Simulation summary

[HSE06] orthorhombic GeSi5 [Imm2, #44], uniaxial strain ε = +1% along [001]: calculated energy band gap = 1.1 eV
[DD-PBE0] orthorhombic LuAP [Imma, #74]: calculated energy band gap = 6.9 eV
[HSE06] tetragonal silicon carbide [P42/mnm, #136], +1.6% biaxial strain in (001), no Poisson relaxation: calculated energy band gap = 3.0 eV; vs measured: unstrained SiC (6H, P63mc): band gap = 3.02 eV
[LDA] orthorhombic selenium trioxide [Pnna, #52]: calculated energy band gap = 0.9 eV
[HSE06] tetragonal Ca10CuAg [I4/mmm, #139], -1.2% equibiaxial strain in (110): calculated energy band gap = 0.0 eV
[HSE06] monoclinic MgCdHgSnO4 [Cm, #8]: calculated energy band gap = 0.0 eV
[sX-LDA] monoclinic AuAlSeS [P2, #3]: calculated energy band gap = 1.5 eV
[r2SCAN50] Cs2Pd3Se4 [Fmmm], on the lattice of Cs2Ni3Se4: calculated energy band gap = 3.8 eV
[HISS+SOC] cubic La6LuScO2 [Fm-3m, #225]: calculated energy band gap = 0.0 eV
[HSE06+D3(BJ)] rhombohedral platinum diselenide [R-3m, #166]: calculated energy band gap = 0.3 eV; vs measured: PtSe2 (1T, P-3m1): band gap = 0.62 eV (film, bilayer, scanning tunneling spectroscopy)
[DSH] monoclinic Ba2LaTaO6 [C2/m, #12]: calculated energy band gap = 6.3 eV
[r2SCAN] tetragonal ordered Ga0.25Al0.75N [P-4m2, #115], +2% biaxial strain in (100), no Poisson relaxation: calculated energy band gap = 3.6 eV; vs measured: Ga0.25Al0.75N (alloy, wurtzite, P63mc): band gap = 5.25 eV (film, 300 K, deep-UV photoluminescence)